DFT results

scandium metaphosphate [Cc]; r2SCAN meta-GGA; volume 13.2 Å³ per atom [lab value: ScP3O9 (I-43d): volume 14.33 Å³/atom (diffraction)]
TaNiOs [P2₁/m]; r2SCAN meta-GGA; volume 14.3 Å³ per atom
SrFeSbO₅ [C2/c]; r²SCAN+U; volume 13.7 Å³ per atom
rock-salt NbC [Fm-3m]; r²SCAN+rVV10; volume 11.2 Å³ per atom [lab value: volume 11.16 Å³/atom (diffraction)]
Ta₂ZnGa₂Al₃ [P-4m2]; r2SCAN meta-GGA; volume 15.6 Å³ per atom
CsSmSe₄ [P4/nbm]; r²SCAN+rVV10; volume 29.9 Å³ per atom
TiTa₄W₃ [Pmmm]; r2SCAN meta-GGA; volume 17.0 Å³ per atom
Ba₇Bi₃O₂ [I4/mmm]; r2SCAN meta-GGA; volume 35.6 Å³ per atom
Zn₂Sn₂AsP₃ [C2]; r²SCANh; volume 23.1 Å³ per atom
Sr₃Ag₁₁ [Immm]; r2SCAN meta-GGA; volume 22.7 Å³ per atom
KCu₄Sb₂ [R-3m]; r2SCAN meta-GGA; volume 20.6 Å³ per atom
Ca₃Mg₂Fe(CO₃)₆ [P-1]; r²SCAN+U; volume 10.8 Å³ per atom
lanthanum fluoride sulfide [P4/nmm]; r2SCAN meta-GGA; volume 19.1 Å³ per atom [lab value: volume 19.09 Å³/atom (diffraction)]
NiVO4 [C2/m]; HSE06 hybrid DFT; volume 11.1 Å³ per atom
Sc₂SiI₂ [R-3m]; r²SCAN+D4; volume 28.3 Å³ per atom
Sc₃MoB₇ [Cmcm]; r2SCAN meta-GGA; volume 10.4 Å³ per atom